Calculated properties

Within PET-MAD-S 1.6+D3(BJ) (machine-learned potential), LiCaCl<sub>3</sub> (#36) is found to have a V/N of 22.0 Å3/atom.
Within TM, CsIBr6 (C2/m) is found to have a formation enthalpy of -0.72 eV/atom.
Within DFT-PBEsol, orthorhombic Ga2CrTeO8 (No. 65) ((001) biaxial strain, ε∥ = +2.4%, ε⊥ = 0) is found to have a magnetic moment per atom of 0.17 μ_B/atom.
BeK<sub>2</sub>F<sub>4</sub> (#121) was studied in SCAN, where its orientationally averaged effective hole mass (harmonic average) equals 7.088 m_e.
Within mBJ, Pb<sub>2</sub>BiNbO<sub>6</sub> (#146) is found to have an orientationally averaged effective hole mass (harmonic average) of 0.707 m_e.
Sr<sub>2</sub>FeWO<sub>6</sub> (#225) (FM ordering) was studied in BEEF-vdW (remark: doubtful: the cell isn't fully relaxed), where its formation enthalpy equals -2.43 eV/atom.
orthorhombic ZnSnN2 (Pna21) was studied in r2SCAN+D3(BJ), where its V/N equals 13.4 Å3/atom.
Within GFN1-xTB (tight binding), ordered Ga<sub>0.5</sub>Al<sub>0.5</sub>P (#156) is found to have a V/N of 21.9 Å3/atom.
SmAg2Zn (C2/c) was studied in DFT-HSE06, where its DOS within ~0.2 eV of E<sub>F</sub> equals 0.397 states/eV per atom, its DOS spin polarization near E<sub>F</sub> equals 15.51 % and its largest atomic spin magnetic moment equals 5.864 Bohr magnetons.
Within DFT-PBEsol, TaNb<sub>2</sub>Si<sub>6</sub> (#24) (ordering with I212121 symmetry, 67% of pairs unlike) is found to have a formation enthalpy of -0.64 eV/atom.
Ba<sub>3</sub>Ta<sub>2</sub>CrO<sub>9</sub> (#164) was studied in vdW-DF-cx, where its calculated bandgap energy equals 0.00 eV.
Within PET-OMAD-S (machine-learned potential), Zr<sub>4</sub>Pt<sub>7</sub>Ge<sub>6</sub> (#229) (remark: without LO-TO splitting) is found to have a highest phonon wavenumber at q = 0 (without LO–TO splitting) of 247 1/cm.
SnSi<sub>5</sub>CGe<sub>5</sub> (#156) was studied in PET-OMAD-S (machine-learned potential), where its shear modulus (VRH average) equals 38.21 GPa, its E<sub>VRH</sub> equals 98.50 GPa, its elastic modulus C<sub>11</sub> equals 122.9 GPa, its elastic modulus C<sub>12</sub> equals 52.85 GPa, its elastic modulus C<sub>13</sub> equals 46.42 GPa and its elastic modulus C<sub>33</sub> equals 166.9 GPa.
Within PBEsol+D3(BJ), Cd<sub>4</sub>In<sub>2</sub>AsPN<sub>8</sub> (#6) (remark: doubtful: the gap is so narrow that the bands may be crossed or inverted) is found to have a calculated min. direct gap of 0.121 eV.
SnSbSe2 (P21/m) (-1.5% biaxial strain in the (001) plane, other dimensions held) was studied in DFT (LDA), where its DOS within ~0.2 eV of E<sub>F</sub> equals 0.189 states/eV per atom.
Within PET-MAD-S 1.6 (machine-learned potential), Ag3Ga2 (P-3m1) is found to have a V/N of 18.8 Å3/atom.
Pr<sub>2</sub>O<sub>2</sub>Te (#164) was studied in DFT-r2SCAN (remark: doubtful: the cell isn't fully relaxed), where its V/N equals 21.3 Å3/atom. In experiments on Pr2O2Te (I4/mmm), the volume is 21.16 Å³/atom (diffraction).
Within HISS, CoPtNi<sub>2</sub>Si<sub>4</sub> (#38) (ordering with Amm2 symmetry, 50% of pairs unlike) is found to have a DOS within ~0.4 eV of E<sub>F</sub> of 0.201 states/eV per atom.
Hf<sub>8</sub>Ta (#139) was studied in MACE-MPA-0 (machine-learned potential) (remark: without LO-TO splitting), where its highest phonon wavenumber at q = 0 (without LO–TO splitting) equals 111 1/cm.
Within LDA (VWN), HoFe3Zn2 (#191) is found to have a magnetic moment per atom of 1.48 μ_B/atom.
Within WC, Ni4AuIn (C2/m) (at 7.5 GPa) is found to have a DOS within ~0.2 eV of E<sub>F</sub> of 1.171 states/eV per atom.
LiYbSe2 (R-3m) was studied in DFT-r2SCAN, where its electron effective mass equals 0.42 m_e.
BeHg<sub>2</sub>Te<sub>3</sub> (#36) was studied in PET-OMAD-S+D3(BJ) (machine-learned potential), where its frequency of the lowest Γ-point optical mode (negative values denote imaginary frequencies) equals 23.03 1/cm.
Mn4Co8ZnIn3 (Pm-3m) (+1% biaxial strain in the (110) plane) was studied in PET-OMat-S (machine-learned potential), where its strain energy per atom equals 2.090 meV per atom and its direction-averaged in-plane stress σ<sub>ip</sub> (positive for tension) equals 2.568 GPa.